Task: estimate the PBEsol result for silicon substituting for germanium (SiGe) (5-fold site) in Ni$_{2}$ZrGe$_{2}$ in P4/nmm (1 in 16).
Answer: substitution energy E$_{sub}$ -0.64 eV

Q: What does LDA give for the Mg$_{3}$Y$_{3}$PtSi$_{2}$ (10$\bar{1}$0) surface in P$\bar{6}$2m (6.2 Å film)?
A: The work function φ is 2.75 eV.

Task: estimate the r2SCAN result for Hf$_{8}$CN$_{4}$ in R$\bar{3}$m.
Answer: lattice parameter a 6.414 angstrom and c 15.78 angstrom

Task: estimate the r2SCAN result for nitrogen substituting for carbon (NC) (next to 6 Ti) in TaNb$_{4}$Ti$_{2}$C$_{7}$ in R$\bar{3}$m (14.3% N).
Answer: N(E) within ~0.4 eV of E$_{F}$ 0.341 states/eV per atom

Task: estimate the r2SCAN+SOC result for V$_{9}$W in P2$_{1}$/m.
Answer: N(E) within ~0.4 eV of E$_{F}$ 1.441 states/eV per atom

Q: What does HISS give for Ti$_{3}$Sn in Pm$\bar{3}$m?
A: The N(E) within ~0.4 eV of E$_{F}$ is 0.771 states/eV per atom.

Task: estimate the BEEF-vdW result for nitrogen substituting for sulfur (NS) (site 4 of 4) in ZrMoS$_{4}$ in P$\bar{3}$m1 (1 in 32).
Answer: N(E) within ~0.4 eV of E$_{F}$ 0.239 states/eV per atom

Q: What does r2SCAN give for the SrCa$_{2}$Pd$_{2}$ (100) surface in P4/mbm (3.9 Å film)?
A: The surface energy σ is 0.66 J/m2.

Task: estimate the SevenNet-l3i5 (machine-learned potential) result for PbSnO3 in C2/m.
Answer: V/N 16.3 Å³/atom
In experiments on PbSnO3 (Fd-3m), the volume is 15.39 Å³/atom (diffraction).

Q: What does PBEsol give for MgBe$_{2}$Se$_{3}$ in Cc?
A: The K$_{0}$ is 66 GPa.

Q: What does SG4 give for Zr$_{3}$InC in C2/m?
A: The N(E) within ~0.2 eV of E$_{F}$ is 0.457 states/eV per atom.

Q: What does HSE06 give for the neutral tin self-interstitial (Sn$_{\mathrm{i}}$) in Zr$_{5}$Sn$_{3}$S in P6$_{3}$/mcm (36-atom cell, from the pure elements) (remark: doubtful: it includes the strain energy of another functional's geometry)?
A: The E$_{form}$ is 5.47 eV.

Task: estimate the MS-PBEl result for TiMoC in R3m.
Answer: N(E) within ~0.2 eV of E$_{F}$ 0.713 states/eV per atom and mean carrier speed at the Fermi energy 2.563 10⁵ m/s

Q: What does HSE06 give for Cu substituting for Pd (site 2 of 4) in Sr4Pd5Zn3 in P-6m2 (1 in 15)?
A: The N(E) within ~0.4 eV of E$_{F}$ is 0.347 states/eV per atom.

Q: What does HSE06 give for Hg substituting for Ag in Ag2SiTe3 in Cm (1 in 12) (remark: doubtful)?
A: The substitution energy E$_{sub}$ is 0.85 eV.

Q: What does PBEsol give for the VMnRuCo (110) surface in F$\bar{4}$3m (6.2 Å film) (remark: doubtful)?
A: The work function φ is 4.83 eV.

Q: What does LDA give for a neutral silicon-site vacancy (VSi) (site 7 of 7) in GeSi$_{7}$ in Pmn2$_{1}$ (32-atom cell, Si-rich) (remark: doubtful: it includes the strain energy of another functional's geometry)?
A: The E$_{form}$ is 2.82 eV.

Task: estimate the rev-vdW-DF2 result for the (100) surface of ZrGaSe in P4/nmm (9.1 Å film).
Answer: work function φ 4.42 eV

Task: estimate the GAM result for cadmium substituting for cobalt (CdCo) in L21 NbCo$_{2}$Al (6.25% Cd).
Answer: N(E) within ~0.4 eV of E$_{F}$ 0.429 states/eV per atom, spin polarisation of the electronic states near the Fermi level 9.75 %, total spin moment m$_{s}$ of the cell 15.01 μB and maximum site-projected spin moment 1.257 μB

Q: What does LDA give for a neutral molybdenum-site vacancy (VMo) (site 1 of 2) in a sheet of MoReS$_{4}$ (36-atom cell, from the pure elements) (remark: doubtful: it includes the strain energy of another functional's geometry)?
A: The E$_{form}$ is 4.81 eV.

Task: estimate the HSE06 result for Ga substituting for Zn in Rh2ZnSn4 in R-3m (1 in 4).
Answer: N(E) within ~0.4 eV of E$_{F}$ 0.337 states/eV per atom

Task: estimate the r2SCAN result for arsenic substituting for selenium (AsSe) in ZnSnCSe in I2$_{1}$2$_{1}$2$_{1}$ (25% As).
Answer: N(E) within ~0.4 eV of E$_{F}$ 0.240 states/eV per atom

Q: What does HSE06 give for a neutral Sr vacancy (14-fold site) in Sr5Ga5Bi in P-6m2 (33-atom cell, from the pure elements) (remark: doubtful: it includes the strain energy of another functional's geometry)?
A: The E$_{form}$ is 0.61 eV.

Task: estimate the r2SCAN result for the (010) surface of Hf2NiP in P21/m (3.6 Å film).
Answer: N(E) within ~0.2 eV of E$_{F}$ 1.002 states/eV per atom

Task: estimate the r2SCAN result for TaRhCu4 in F-43m.
Answer: calculated E$_{gap}$ 0.00 eV

Q: What does PBEsol give for a thin (0001)-oriented layer of Gd$_{2}$O$_{3}$ (about 12 Å thick)?
A: The IP is 5.85 eV.

Task: estimate the PBEsol+DMFT result for the CrAl$_{4}$ (110) surface in I4/m (9.1 Å film).
Answer: largest lasting magnetic moment of any d shell in the paramagnetic regime 1.139 μB, largest instantaneous d-electron local moment 2.259 μB and quasiparticle mass renormalisation 1.982

Q: What does r2SCAN give for Sb substituting for Ge in Zr4Ru7Ge6 in Im-3m (1 in 12)?
A: The N(E) within ~0.4 eV of E$_{F}$ is 0.503 states/eV per atom.

Q: What does LDA give for the (110) surface of Ag4CuIn in P4/mmm (8.4 Å film)?
A: The N(E) within ~0.2 eV of E$_{F}$ is 0.419 states/eV per atom.

Q: What does r2SCAN+D3(BJ) give for vanadium substituting for yttrium (site 2 of 2) in YSi$_{3}$ in I4/mmm (1 in 8)?
A: The N(E) within ~0.4 eV of E$_{F}$ is 0.364 states/eV per atom, the spin polarisation of the electronic states near the Fermi level is 6.72 % and the maximum site-projected spin moment is 2.362 μB.

Q: What does EAM (force field) give for AgCu$_{6}$ in R$\bar{3}$?
A: The shear modulus (VRH average) is 41.73 GPa, the isotropic Young's modulus in the Voigt–Reuss–Hill (VRH) scheme is 114.0 GPa, the elastic constant C$_{11}$ is 218.7 GPa, the elastic constant C$_{12}$ is 114.1 GPa, the elastic constant C$_{13}$ is 94.39 GPa and the elastic constant C$_{33}$ is 232.8 GPa.

Q: What does PBEsol give for the neutral hydrogen interstitial (H$_{\mathrm{i}}$) in Sr$_{4}$RuFeO$_{8}$ in Cmmm (28-atom cell, from the pure elements) (remark: doubtful: the cell isn't fully relaxed)?
A: The E$_{form}$ is -0.17 eV.